Computed values

## C5NbV2W2 [R-3m, No. 166], at 10 GPa
DFT (PBEsol) results
a-axis length: 3.003 Å
cell parameter along the c axis: 36.70 Å
mass per unit volume: 10.82 g/cm³
mean distance to the closest neighbouring atom: 2.104 Å
average distance from the V site to its 6 nearest neighbors: 2.075 Å

## NiPdSi4Ti2 [Pm, No. 6], +2.4% uniaxial strain along [001]
DFT (PBEsol) results
a-axis length: 4.683 Å
length of lattice vector b: 3.688 Å
cell parameter along the c axis: 6.460 Å
mass per unit volume: 5.557 g/cm³
mean distance to the closest neighbouring atom: 2.406 Å
min. Si–1NN distance: 2.382 Å

## Ba3F2In2O5 [I4/mmm, No. 139]
DFT (PBEsol) results
a-axis length: 4.186 Å
cell parameter along the c axis: 22.54 Å
mass per unit volume: 6.387 g/cm³
mean distance to the closest neighbouring atom: 2.335 Å
measured: a = 4.18, c = 22.82 Å (joint powder X-ray and neutron refinement)

## Ge2N4Si [R3m, No. 160], +1.5% biaxial strain in the (0001) plane
DFT (PBE) results
a-axis length: 5.843 Å
cell parameter along the c axis: 14.03 Å
mass per unit volume: 5.508 g/cm³
mean distance to the closest neighbouring atom: 1.898 Å
min. Si–1NN distance: 1.799 Å
maximum distance from Si to its first-shell neighbors: 1.973 Å